Calculated properties

compound & space group & system & expt. & functional & result \\
\hline
In3Al2As2Sb3 & Cm & -2% biaxial strain in the (001) plane & - & r²SCAN & strain energy Es 7.199 meV per atom; average in-plane stress (tensile positive) -1.946 GPa \\
Sn2RbKO3 & No. 166 & - & - & r²SCAN & E_onset (α = 10 μm⁻¹) 2.738 eV; power reflection coefficient at 589 nm 16.16 %; 589 nm refractive index 2.307; Im(ñ) at 589 nm 0.265; 193 nm refractive index 1.420; Im(ñ) at 193 nm 0.740 \\
CuAlSe2 & R3m & - & CuAlSe2 (I-42d): volume = 21.54 Å³/atom (diffraction) & MACE-MPA-0 (machine-learned potential) & atomic volume 22.4 Å³ per atom \\
ZnLuPO & No. 166 & uniaxial [0001] strain of +2.4% & - & r²SCAN & atomic volume 16.0 Å³ per atom \\
Sn3MgC & No. 221 & - & - & r²SCAN & ΔEf 0.87 eV atom⁻¹ \\
W5Mn2 & No. 12 & - & - & PBEsol & theoretical bandgap 0.00 eV \\
Zn5Mg2O7 & No. 44 & ordered Imm2 structure with 29% unlike-atom pairs & - & rigid-ion Morse (force field) & atomic volume 11.8 Å³ per atom \\
Ta4CoNi & Cccm & - & - & EAM (force field) & atomic volume 15.6 Å³ per atom \\
Y5NiSe4 & I4/m & +2.4% biaxial strain in the (001) plane, other dimensions held & - & PBEsol & DOS within ~0.2 eV of EF 0.715 states/eV per atom; strain energy Es 15.43 meV per atom; average in-plane stress (tensile positive) 4.144 GPa \\
zinc hexafluorotitanate (ZnTiF6) & No. 225 & under an applied pressure of 12 GPa & - & r²SCAN & theoretical bandgap 4.40 eV \\
Sc2YS3 & No. 164 & - & - & MACE-MPA-0 (machine-learned potential) & bulk elastic modulus 94 GPa \\
IrLaBa2O6 & No. 12 & - & - & N12 & theoretical bandgap 0.00 eV \\
TaMo2S3Se3 & Cm & - & - & r²SCAN+D3(BJ) & DOS within ~0.2 eV of EF 0.321 states/eV per atom \\
Pt3Ag2IrMo2 & No. 25 & - & - & HSE06 & atomic volume 15.3 Å³ per atom \\
C15H7Cl2N4O2 & No. 14 & - & - & r²SCAN+D3(BJ) & average electron effective mass 1.03 mₑ \\
Cu3PtCo3 & No. 44 & - & - & PET-OMat-S (machine-learned potential) & polycrystalline shear modulus in the Voigt-Reuss-Hill approximation 60.67 GPa; polycrystalline Young's modulus (Hill) 163.1 GPa; Poisson's ratio (Voigt–Reuss–Hill average) 0.344; longitudinal sound speed in the polycrystalline material 4.803 km s⁻¹; aggregate shear-wave velocity VS 2.343 km s⁻¹; ΘD (elastic) 341.6 K \\